ZrGeO4 in P4/nbm, -1% biaxial strain in the (001) plane | GW (G0W0 from r²SCAN) | theoretical band gap: 5.57 eV
Se<sub>5</sub>Sn<sub>3</sub>TeZn<sub>3</sub> in P3m1, trigonal | DFT-HSE06 | theoretical band gap: 0.52 eV
ordered Zr<sub>0.5</sub>Ti<sub>0.5</sub>Te<sub>2</sub> in P2/m, monoclinic, -2% uniaxial strain parallel to [001] | HSE06+D3(BJ) | theoretical band gap: 0.00 eV
Ag<sub>5</sub>Cl<sub>4</sub>F in I4/mmm, tetragonal, in the unit cell of Ag<sub>5</sub>FBr<sub>4</sub> | B3LYP | theoretical band gap: 2.24 eV
GeHfO<sub>3</sub> in R3m, rhombohedral | DFT-PBEsol | theoretical band gap: 3.53 eV
HfW4Si3C8 in P3m1 | DFT-HSE06 | theoretical band gap: 0.00 eV
thoreaulite (O<sub>6</sub>SnTa<sub>2</sub>) | DFT-HSE06 | theoretical band gap: 2.99 eV
O<sub>7</sub>SSn<sub>4</sub> in R3, rhombohedral, [0001], [1-100] shear strain component = +1.5% | DFT-HSE06 | theoretical band gap: 1.48 eV
Mg3Nb2S8 in C2/m | DFT-HSE06 | theoretical band gap: 2.61 eV
Cr<sub>2</sub>S<sub>6</sub>Ti in C2/m, monoclinic | r²SCAN+SOC | theoretical band gap: 0.00 eV
Mn3AlTe6 in Pm, at 1.5 GPa | DFT-HSE06 | theoretical band gap: 0.00 eV
palladium disulfide (PdS<sub>2</sub>) in Pnnm, orthorhombic, +1.2% isotropic strain within the (100) plane | DFT-HSE06 | theoretical band gap: 0.00 eV; vs lab value: unstrained PdS2 (Pbca): band gap = 0.7 eV
CrMoF6 in R-3 | DFT-r2SCAN | theoretical band gap: 1.64 eV
C<sub>23</sub>H<sub>6</sub>F<sub>10</sub>O<sub>2</sub>S<sub>2</sub> in P-1, triclinic, under 2 GPa pressure | HSE06+D3(BJ) | theoretical band gap: 1.70 eV
C<sub>6</sub>H<sub>4</sub>F<sub>4</sub>Br<sub>2</sub>Bi<sub>2</sub> in P-1, triclinic | RS-DDH | theoretical band gap: 2.27 eV
CdAsI in P21/m, +1.5% biaxial strain in the (001) plane | HSE06+D3(BJ) | theoretical band gap: 0.00 eV
ZnS in P63mc, +2.25% uniaxial strain along [1-100] | SCAN | theoretical band gap: 2.56 eV; vs lab value: unstrained ZnS (phase not stated): band gap = 3.7 eV (0 K)
calcium tellurite (CaTeO<sub>3</sub>) in P2<sub>1</sub>/c, monoclinic | GW (G0W0 from PBEsol) | theoretical band gap: 4.94 eV
BaSiO3 in P212121, -1.2% biaxial strain in the (100) plane | DFT-HSE06 | theoretical band gap: 6.38 eV
La<sub>2</sub>O<sub>12</sub>Sr<sub>2</sub>W<sub>2</sub>Zn in R-3, rhombohedral, in the unit cell of Ba<sub>2</sub>La<sub>2</sub>ZnW<sub>2</sub>O<sub>12</sub> | DFT-PBEsol | theoretical band gap: 3.17 eV
Ag<sub>3</sub>Ba<sub>2</sub>P<sub>2</sub>Se<sub>2</sub> in I4/mmm, tetragonal | DFT-HSE06 | theoretical band gap: 0.00 eV
C<sub>8</sub>H<sub>20</sub>Cl<sub>4</sub>Se<sub>2</sub>Sn in P2<sub>1</sub>/c, monoclinic, under 1 GPa pressure | SG4 | theoretical band gap: 2.68 eV
W in Fd-3m, +2.25% biaxial strain in the (001) plane | DFT-HSE06 | theoretical band gap: 0.00 eV; vs lab value: unstrained W (Im-3m): band gap = 0 eV (a metal, no gap)
MnSiSr in P4/nmm, tetragonal | HISS | theoretical band gap: 0.00 eV
Cd<sub>3</sub>O<sub>8</sub>Si<sub>2</sub>Sn in C2/m, monoclinic, in the unit cell of Mg<sub>3</sub>SnSi<sub>2</sub>O<sub>8</sub> | DFT-HSE06 | theoretical band gap: 2.67 eV
AsCu<sub>3</sub>S<sub>4</sub> in Pc, monoclinic | WC | theoretical band gap: 0.00 eV; vs lab value: AsCu3S4 (phase not stated): band gap = 1.24 eV (298 K)
Ba<sub>2</sub>MoO<sub>6</sub>V in Fm-3m, cubic, under 10 GPa pressure | DFT-PBEsol | theoretical band gap: 0.00 eV
Sr in Im-3m, -0.75% biaxial strain in the (111) plane | DFT-PBEsol | theoretical band gap: 0.00 eV; vs lab value: unstrained Sr (phase not stated): band gap = 0 eV (metallic, no gap)
Ag<sub>3</sub>Cd in P6<sub>3</sub>/mmc, hexagonal, ε<sub>biax</sub> = +1.5% in the (0001) plane, all other strains zero | DFT-HSE06 | theoretical band gap: 0.00 eV
Al<sub>4</sub>PtRu<sub>2</sub> in R-3m, rhombohedral | DFT-r2SCAN | theoretical band gap: 0.00 eV
Au<sub>3</sub>MoTe<sub>4</sub> in P-43m, cubic | DFT-PBEsol | theoretical band gap: 0.00 eV
C7H3F2As in P21/m | GW (G0W0 from r²SCAN) | theoretical band gap: 4.17 eV